Calculated properties

When Ni₂AuZn (Cmmm, No. 65) is calculated with DFT-r2SCAN, the lowest zone-center optical phonon frequency (negative if imaginary) is 58.70 cm-1.

We ran BEEF-vdW on Ta₂Co (I4/mcm, No. 140) and found that its lowest zone-center optical phonon frequency (negative if imaginary) is 96.08 cm-1.

We ran GAM on BaTiN₂ (P4/nmm, No. 129) (same cell size and shape as BaHfN₂) and found that its calculated min. direct gap is 1.024 eV.

We ran r2SCAN+D3(BJ) on Hg₃As₂Br₂ (P-1, No. 2) and found that its hole effective mass (harmonic mean over directions) is 0.277 m0 and its frequency of the highest optical mode at Γ in the computed cell is 244.6 cm-1.

We ran r2SCAN+D3(BJ)-ATM on cristobalite-type GeO₂ (P4₁2₁2, No. 92) (+3% (110) biaxial strain) and found that its calculated min. direct gap is 4.197 eV. In experiments on unstrained GeO2 (rutile, P42/mnm), the band gap is 4.6 eV (single crystal, spectroscopic ellipsometry).

When K₃OCl (P4/mbm, No. 127) is calculated with M05, the calculated VBM–CBM gap is 2.98 eV.

When cubic BAs (F-43m) (+0.8% uniaxial strain along [110]) is calculated with mBEEF, the volume is 13.7 Å^3/atom. In the lab, unstrained BAs (F-43m) shows a volume of 13.63 Å³/atom (diffraction).

We ran DFT-PBEsol on Pb₃SnSe₃Te (R3m, No. 160) (-1% (0001) biaxial strain) and found that its elastic strain energy is 1.293 meV per atom and its mean biaxial stress (tension positive) is -0.687 GPa.

We ran SevenNet-l3i5 (machine-learned potential) on Nb₂TaMo₄ (R3m, No. 160) and found that its volume is 16.8 Å^3/atom.

When La₂Zr₂O₅Te₂ (I4/mmm, No. 139) (under 12 GPa) is calculated with CAM-B3LYP, the calculated VBM–CBM gap is 3.98 eV.

We ran DFT-HSE06 on LaCuGa (Imm2, No. 44) (remark: doubtful: it includes the strain energy of another functional's geometry) and found that its E_form is -0.53 eV per atom.

When Al₄NAs₂Sb (I-4, No. 82) is calculated with DFT-PBEsol, the bulk modulus is 84 GPa.